First-principles data

tantalum niobium nitride (TaNb2N3) (space group Cm, #8), +3% (001) biaxial strain by PET-OMAD-S (machine-learned potential) → V/N 11.1 Å^3/atom
CSi3 (space group P21/m, #11) by GGA-PBE → V/N 15.2 Å^3/atom
indium telluride (InTe) (space group I4/mcm, #140) by GGA-PBEsol → V/N 30.4 Å^3/atom; vs expt.: InTe (Fm-3m): volume = 29.22 Å³/atom (diffraction)
ThPt2Ge2 (space group P4/nmm), +2% biaxial strain in the (001) plane by GGA-PBEsol → V/N 19.0 Å^3/atom
TaReS2Te2 (space group Imm2) by SevenNet-0 (machine-learned potential) (remark: doubtful: it relaxed to a cell whose proportions differ from the given one's by over 8%) → V/N 23.5 Å^3/atom
ordered In0.5Ga0.5 (space group Aem2, #39), +1.2% strain applied along the [001] axis by r²SCAN → V/N 24.1 Å^3/atom
hafnium cobalt nickel silicide (Hf3Co4Ni2Si6) (space group F222, #22), -0.5% (001) biaxial strain by SevenNet-0 (machine-learned potential) → V/N 13.4 Å^3/atom
rock-salt BaS (space group Fm-3m) by PW91 → V/N 33.1 Å^3/atom; vs expt.: volume = 32.58 Å³/atom (diffraction)
intermetallic NbMnFe4 (space group P63mc, #186) by SevenNet-0 (machine-learned potential) → V/N 12.4 Å^3/atom
lanthanum nickel zinc germanide (La2Ni4Zn3Ge3) (space group P6/mmm, #191), +1.2% (0001) biaxial strain by GGA-PBEsol → V/N 16.2 Å^3/atom
4H-Ge by GFN1-xTB (tight binding) → V/N 24.4 Å^3/atom; vs expt.: Ge (Fd-3m): volume = 22.63 Å³/atom (diffraction)
SnSi3CGe3 (space group Cm, #8) by PET-MAD-S 1.6 (machine-learned potential) → V/N 19.6 Å^3/atom